Computed values

wurtzite InP by PW91 → K_0 59 GPa [experiment: InP (F-43m): bulk modulus = 71 GPa (from measured elastic constants)]
Pt₄Pb₇Sb (R3, #146) by PET-MAD-S 1.6 (machine-learned potential) → K_0 76 GPa
Mn₂SnTiO₆ (R3, #146) by MACE-MPA-0 (machine-learned potential) → K_0 163 GPa
Bi₂Te₃ (R-3m, #166) by PBE+D3(BJ) → K_0 37 GPa [experiment: bulk modulus = 28.1 GPa (powder, equation-of-state fit below 3.2 GPa)]